First-principles data

Calculations on a 2D sheet of Hf2S4Se2Zr in #5 (3-layer stack) with MGGAC yield a calculated band gap of 1.5 eV.

With HSE06+D3(BJ), we obtain for a 2D sheet of BrClZr in #160 (4-layer stack) a calculated band gap of 0.4 eV.

With HSE, we obtain for a (10-11)-oriented surface of Pd3S2 in #155 (film 17.5 angstroms in thickness) a calculated band gap of 0.0 eV.

With GGA-PBEsol, we obtain for BaCa3Mg4Bi8 in I4mm a calculated band gap of 0.0 eV.

With HSE, we obtain for a (100)-oriented surface of NbPt in #51 (film 11.5 angstroms in thickness) a calculated band gap of 0.0 eV. Experimentally, bulk NbPt (phase not stated) has a band gap of 0 eV (a metal, no gap).

Calculations on a (001) film of Y2NiSi2 (about 9 Å thick (on the ordered crystal's own axes)) with r²SCAN yield a calculated band gap of 0.0 eV.

Calculations on CaAg2Ge2 in I4/mmm with HSE yield a calculated band gap of 0.0 eV.

Calculations on a (100)-oriented surface of InLaO in #129 (film 10.1 angstroms in thickness) with HISS+SOC yield a calculated band gap of 0.0 eV.

Calculations on BaBiFS2 in #129 with HSE yield a calculated band gap of 1.3 eV.

With r²SCAN, we obtain for a (010)-oriented surface of Cu5RuTi6 in #35 (film 13.1 angstroms in thickness) a calculated band gap of 0.0 eV.

With r²SCAN, we obtain for a (110)-oriented surface of Al2CrIr in #225 (film 6.4 angstroms in thickness) a calculated band gap of 0.0 eV.

With HSE, we obtain for a (100)-oriented surface of HOSeY in #11 (film 10.3 angstroms in thickness) a calculated band gap of 3.2 eV.

With HSE, we obtain for GeSe in #38 a calculated band gap of 0.0 eV. Experiment gives GeSe (orthorhombic) a band gap of 1.2 eV (approximate value).

With GW (G₀W₀@r2SCAN), we obtain for Ga4SSe4Te in #25 a calculated band gap of 3.1 eV.

Calculations on AlLi2Pt in #216 with HSE12s yield a calculated band gap of 0.0 eV.

Calculations on GaTaO4 in Pna21 with GGA-PBEsol yield a calculated band gap of 3.2 eV. Experimentally, GaTaO4 (P2/c) has a band gap of 4.61 eV (powder, diffuse reflectance).